Simulation summary

GFN1-xTB (tight binding) predicts that hexagonal titanium (Ti) [P6/mmm] (+0.8% (11-20) biaxial strain) has a strain energy of 1.991 meV/atom and an average in-plane normal stress (+ tensile, − compressive) of 1.787 GPa.
DFT-LDA predicts that trigonal CoAuCu2Sn4 [P3m1] (P = 3 GPa) has a theoretical VBM–CBM gap of 0.00 eV.
When Ga0.5In0.5P (alloy, F-43m) is measured, the band gap is 1.92 eV (298 K, totally disordered alloy, near 1:1 Ga:In). DFT (PBE) predicts that monoclinic InGaP2 [Cm] has a theoretical lowest direct bandgap of 0.732 eV.
PET-OMAD-S+D3(BJ) (machine-learned potential) gives trigonal Cd2STe [P3m1] ([11-20] axis strained uniaxially by -1%) a volume per atom of 28.1 Å3/atom.
In experiments on BaSnP2O8 (C2/m), the optical gap is 3.65 eV (UV absorption edge, UV-Vis absorption). HSE06 hybrid DFT predicts that monoclinic BaSnP2O8 [C2/m] has a theoretical lowest direct bandgap of 5.626 eV.
vdW-DF-cx gives monoclinic FeZnSSe [Cm] (+2.4% (001) biaxial strain) a maximum site-projected spin moment of 3.252 μB.
Experimentally, CsCl (Fm-3m) has a volume of 43.24 Å³/atom (diffraction). DFT (PBE) gives NaCl-type cesium chloride a volume per atom of 44.2 Å3/atom.
AM05 predicts that CsLiCrO4 [F-43m] has a min. optical phonon freq. at Γ (imag. as negative) of -33.72 cm⁻¹.
PBE+D3(BJ) predicts that trigonal titanium disulfide (TiS2) [P-3m1] (+3% (0001) biaxial strain) has a strain energy of 15.43 meV/atom and an average in-plane normal stress (+ tensile, − compressive) of 4.682 GPa.
DFT (PBE) gives Sn2GeC [P3m1] a density of states within about 0.2 eV of the Fermi energy of 0.209 states/eV per atom.
DFT (PBEsol) gives monoclinic HfTiCr2N4 [P2/m] an average of the 6 shortest interatomic distances from the Cr site of 2.076 Å.
DFT (PBEsol) predicts that hexagonal Y3CdAlS7 [P6_3] (-0.75% (0001) biaxial strain) has a strain component in the direction normal to (0001) of 0.729 %.